Within HSE, threefold vacancy beside Mg in HfO2 at Δμ(O) = −2 eV (remark: Fermi level 2 eV below the conduction edge) is found to have a formation energy of 2.04 eV.
Within r²SCAN, kesterite Ag2ZnSnS4 is found to have a lowest antisite pair formation energy of 0.56 eV.
WTc2As (No. 225) was studied in r²SCAN+rVV10, where its average volume per atom equals 14.6 Å³/atom.
BaCN2 (No. 205) was studied in r²SCAN+rVV10, where its average volume per atom equals 18.5 Å³/atom.
a doped Ga2AsP layer (d = 0.7 µm, N = 5·10¹⁵ cm⁻³) was studied in VASP (mBJ), where its breakdown voltage (BV) equals 34.4 V and its threshold energy for electron-initiated impact ionization equals 3.16 eV.
Nb2GeSiSb2 (No. 115) was studied in r²SCAN+rVV10, where its formation energy from the elements equals -0.44 eV/atom.
ScZrN2 (No. 166) was studied in HSE, where its average volume per atom equals 11.6 Å³/atom.
Within r²SCAN, BaPd2Ag (No. 166) is found to have a formation energy from the elements of -0.49 eV/atom.
the 4H polytype of SiC containing 10^18.8 Al dopant atoms/cm³ after growth at 1350 °C in a 10^−1 bar hydrogen ambient with anion share 1 was studied in HSE06 defect energies in mass action (remark: hydrogen from H2 or its compound with the anion, whichever gives it the lower chemical potential), where its base-10 logarithm of the hole concentration per cm³ equals 17.65, its base-10 logarithm of the compensating charge per cubic centimeter equals 14.15 and its supersaturation (μ − μ_sat) equals -0.0883 eV.
Within r²SCAN, Sr2CaTeO6 (No. 148) is found to have a formation energy from the elements of -2.61 eV/atom.
Within r²SCAN, Ba2ThO4 (Pbam) is found to have a crystallographic density Dx of 7.01 g/cm³, an energy above the lowest-energy combination of other phases of -20 meV atom⁻¹ and a cohesive energy per atom of 6.45 eV/atom.
A (121) slab of Zr3Te (No. 82) was studied in r²SCAN, where its surface formation energy equals 1.36 J/m2.
Within PBEsol, harmonic, HP1-SiS2 is found to have a softest optical mode frequency at q = 0 in GGA-PBEsol (negative if unstable) of 69 1/cm, a highest zone-centre vibrational frequency in PBEsol neglecting LO–TO splitting of 594 1/cm, a minimum phonon wavenumber over wave vectors that double the unit cell (DFT-PBEsol, negative when imaginary) of 15 1/cm, a PBEsol minimum phonon frequency ω_min (negative if imaginary, otherwise set to 0) of 0 1/cm, a PBEsol highest phonon frequency ω_max of 611 1/cm and a PBEsol mean phonon frequency ⟨ω⟩ of 296 1/cm. Experimentally, SiS2 (bulk chain structure of edge-sharing tetrahedra, Ibam) has a highest zone-centre phonon of 630 cm⁻¹ (Raman).
Within r²SCAN, TiMo3 (No. 223) is found to have a magnetic moment per atom of 0.00 Bohr magnetons per atom.
Within r²SCAN, B2 RuGa (No. 221) is found to have a crystallographic density Dx of 10.52 g/cm³, a cohesive energy per atom of 4.89 eV/atom and a density of states at the Fermi energy of 0.877 per eV per atom.
Within GGA-PBEsol, the interface between SiGe and underlying Si2Ge5Sn held at −0.6% strain is found to have a magnitude of ε_barrier of 2.41 %.